Simulation summary

r²SCAN predicts that Sr4IrRuO8 (Cmmm, orthorhombic) has a volume of 14 Å³ per atom.
PBEsol gives YNbSi (P4/nmm, tetragonal) a volume of 20 Å³ per atom.
PET-MAD-S 1.6 (machine-learned potential) gives PbSnSe2 (P4/nmm, tetragonal) a volume of 29 Å³ per atom.
HSE06 gives V6Mo5In (Immm, orthorhombic) a volume of 14 Å³ per atom.
r²SCAN gives WSiC2 (R3m, rhombohedral) a volume of 12 Å³ per atom.
SevenNet-0 (machine-learned potential) gives ordered InGa0.5Al0.5O3 (R-3, rhombohedral) a volume of 11 Å³ per atom.
PBEsol predicts that Cu4ZnGe (P-1, triclinic) has a volume of 12 Å³ per atom.
PBEsol predicts that MgCd2 (Fmmm) has a volume of 21 Å³ per atom.
MACE-MPA-0 (machine-learned potential) gives MoRh4Pt4 (I4/mmm, tetragonal) a volume of 15 Å³ per atom.
r²SCAN predicts that ZrV6Mn2 (C2/m, monoclinic) has a volume of 13 Å³ per atom.
PET-OMAD-S+D3(BJ) (machine-learned potential) gives Cs2CaZn2S4 (C2/m) a volume of 24 Å³ per atom.
PET-OMAD-S (machine-learned potential) predicts that TiSn2 (Fddd, orthorhombic) has a volume of 22 Å³ per atom.
AM05 gives NbB4 (C2/m) a volume of 9 Å³ per atom.
MACE-MPA-0 (machine-learned potential) gives CoPt2Pd (P4/mmm) a volume of 15 Å³ per atom.
r²SCAN predicts that HfTe (P-6m2, hexagonal) has a volume of 23 Å³ per atom.
BEEF-vdW predicts that Ti6CuGa2 (P-62m, hexagonal) has a volume of 16 Å³ per atom.
vdW-DF3-opt2 gives ordered NaBa0.5Sr0.5BO3 (Cm, monoclinic) a volume of 13 Å³ per atom.
r2SCAN+SOC gives TiNb2Si3Ge3 (C2) a volume of 15 Å³ per atom.
MACE-MPA-0 (machine-learned potential) gives In3Ga2P2As3 (C2) a volume of 26 Å³ per atom.
r2SCAN+rVV10 predicts that HfFeGe (P4/nmm) has a volume of 15 Å³ per atom.
PBEsol predicts that ordered NbW0.8Mo0.2 (P4/mmm, tetragonal) has a volume of 16 Å³ per atom.
PBEsol predicts that SrScPt2Ga2 (P-3m1, trigonal) has a volume of 20 Å³ per atom.
PET-MAD-S 1.6 (machine-learned potential) predicts that Zr6PdSe2 (P-62m, hexagonal) has a volume of 20 Å³ per atom.
N12 predicts that ordered Zr0.5Ti1.5NbSb (I4mm, tetragonal) has a volume of 18 Å³ per atom.
rev-vdW-DF2 gives ordered TiTa0.75Nb0.25Te (I4mm, tetragonal) a volume of 21 Å³ per atom.
PET-OMAD-S (machine-learned potential) gives K2CdSiTe4 (I-42m, tetragonal) a volume of 32 Å³ per atom.
HSE06 gives Pt4Se3SO16 (Imm2) a volume of 12 Å³ per atom.
r²SCAN gives ordered SrNiSn1.75Si0.25 (Cm, monoclinic) a volume of 24 Å³ per atom.
PBEsol gives V9Te5Se3 (P1, triclinic) a volume of 19 Å³ per atom.
PBEsol predicts that Tl4Cr2F2ICl5 (C2/m, monoclinic) has a volume of 25 Å³ per atom.
r²SCAN gives Ca5MgTe5S (Cm, monoclinic) a volume of 30 Å³ per atom.
Stillinger-Weber (force field) gives CdS (P42/mnm) a volume of 27 Å³ per atom. In the lab, CdS (F-43m) shows a volume of 24.81 Å³/atom (diffraction).